{"formula": "hexagonal MoWS4", "sg": "P-6m2", "case": "W-site Nb (Nb_W), substitution level 1/4", "xc": "DFT (PBEsol)", "calculated widest DOS gap near the Fermi level EF [eV]": 0.462, "calculated E_gap (HOMO-LUMO) [eV]": 0.000, "measured": "undoped MoWS4 (alloy, P63/mmc): band gap = 1.4 eV (photoluminescence at ambient conditions)"}
{"formula": "HfGe2SiO8", "sg": "Cmmm", "case": "neutral Ge vacancy, 24-atom cell, from the pure elements", "xc": "DFT (PBEsol)", "energy of formation [eV]": 9.94}
{"formula": "(11-20)-oriented trigonal ZnCdS2 surface", "sg": "P3m1", "case": "thickness t = 7.9 Å", "xc": "PBE+D3(BJ)", "ionisation energy [eV]": 6.11}
{"formula": "NbW2Mo2C5", "sg": "P3m1", "case": "neutral C vacancy (next to 6 Mo), 40-atom cell, from the pure elements", "xc": "r2SCAN meta-GGA", "energy of formation [eV]": 2.14}
{"formula": "tetragonal Ge2CO2", "sg": "I-4m2", "case": "isolated sheet, number of layers: 3", "xc": "PBE0@PBE", "calculated band-gap energy [eV]": 3.67}
{"formula": "Sb2Se2Te", "sg": "R3m", "case": "Cl substituting for Te, under +3% of biaxial strain in the (0001) plane, 1 in 7", "xc": "PBE+D3(BJ)", "calculated widest DOS gap near the Fermi level EF [eV]": 0.269, "calculated E_gap (HOMO-LUMO) [eV]": 0.000}
{"formula": "rhombohedral ZnPbSe2", "sg": "R3m", "case": "isolated sheet, 1-layer-thick film", "xc": "MS2", "electron affinity (EA) [eV]": 4.49}
{"formula": "rhombohedral Cd2BeMg2Te5", "sg": "R3m", "xc": "DFT (PBE)", "volume per atom [Å³/atom]": 32.8}